Simulation summary

formula  space group  observed  functional  volume [Å³/atom]
CaTi4O8  P-1  -  r²SCAN+U+rVV10  13
Hf2Zr7InC8Sb  R3m  -  r2SCAN  15
Ga2GeNi2  P-3m1, #164  -  r2SCAN  14
Ni6SbW  P21/m, #11  -  r2SCAN  12
tantalum metal  P6/mmm, #191  Ta (P-421m): volume = 18.41 Å³/atom (diffraction)  r2SCAN  19
manganese(II) tungstate  P2/c, #13  volume = 11.58 Å³/atom (diffraction)  HSE06  12
Ge8Se24Si3Zr  C2, #5  -  r²SCAN+rVV10  27
Cu2Ge2S4Se4W  P-42m, #111  -  r2SCAN  25
HoTi31C31H  C2/m, #12  -  r2SCAN  10
Co2Fe3Ge3  Cmcm, #63  -  r2SCAN  12
Ga2Se4Zr  R3m, #160  -  HSE06  28
Hf3Rb4Te8  R-3m, #166  -  r²SCAN+rVV10  35
IrSi2  Pbca, #61  -  r2SCAN  15
Mg3Ni2  P21/m, #11  -  r2SCAN  16
B6N6Zn  P-62m, #189  -  r2SCAN  11
Ag2Cs2PdTe3  P21/m, #11  -  r²SCAN+rVV10  32
Ba2Hf2O14SSeSn2Sr6  C2, #5  -  r2SCAN  17
AlH3NO4P  P3, #143  -  r²SCAN+D4  11
As4MgSi2Zn  I-4, #82  -  HSE06  23
Mg2CdTeSe2  Pmn21  -  r²SCAN+rVV10  29
KRu8Sn4Sr2Ta3Ti  P4/mmm, #123  -  r²SCAN+rVV10  21
ScSiY  I4/mmm, #139  -  PBEsol  22
Cu2ScTe4Y  P2/m, #10  -  HSEsol  27
NbNi4Pb  P4/nmm  -  r2SCAN  15
In2K2Ru8Sn5Ta3  P4/mmm, #123  -  r²SCAN+rVV10  18
Cs16Li16Co7O27(BO3)(O2)  P1  -  r²SCAN+U  17
MgV2O3  Immm  -  HSE06  10
O8ReVZn2  C2, #5  -  r2SCAN  20
BaS4Sn2Sr  Pc, #7  -  r²SCAN+rVV10  27
KAgGeF6  P312  -  HSE06  18
Pd5PtSb2  Pbam  -  PBEsol  16
tetragonal barium peroxide  I4/mmm, #139  volume = 16.52 Å³/atom (diffraction)  r²SCAN+rVV10  16